Simulation summary

Calculations on MnCoPt3Ni3 in P-4m2 (-2.25% biaxial strain in the (001) plane) with WC yield a N(E) within ~0.2 eV of EF of 1.312 states/eV per atom and a largest atomic spin magnetic moment of 2.975 μ_B.
With rVV10, we obtain for WSe₂ in P6₃/mmc, no. 194 (in the unit cell of WS₂) a polycrystalline shear modulus in the Voigt-Reuss-Hill approximation of 68.47 GPa, a Young's modulus E in the Hill approximation of 171.2 GPa, an elastic stiffness constant C11 of 265.1 GPa, an elastic stiffness constant C12 of 65.22 GPa and an elastic stiffness constant C13 of 54.63 GPa. In the lab, WSe2 (P63/mmc) shows a Young's modulus of 258.6 GPa (monolayer).
Calculations on SnSiO4 in Cmmm (+4.5% shear strain between [001] and [010]) with DFT-LDA yield a computed band gap of 2.39 eV.
Calculations on In₄YN₅ in I4/mmm, no. 139 (in the unit cell of YSc₄N₅) with r2SCAN+rVV10 yield a computed band gap of 0.86 eV.
With PBE+D3(BJ), we obtain for BiSbTe₃ in Pmc2₁, no. 26 (biaxial ε∥ = +1.6%, (001) plane) a computed band gap of 0.38 eV.
With GGA-PBE, we obtain for TiNb₂HfC₄ in C2/m, no. 12 a V/N of 11.4 Å³ per atom.
With GGA-PBE, we obtain for Ni in Fm-3m (remark: doubtful) a magnetization M of 0.59 μB per atom. Measurements on Ni (Fm-3m) find a saturation moment per atom of 0.606 μB (extrapolated to 0 K).
Calculations on Nb₅N₆ in P6₃/mcm, no. 193 (biaxial ε∥ = -3%, (0001) plane) with MACE-MPA-0 (machine-learned potential) yield a V/N of 10.9 Å³ per atom. Measurements on unstrained Nb5N6 (P63/mcm) find a volume of 11.02 Å³/atom (diffraction).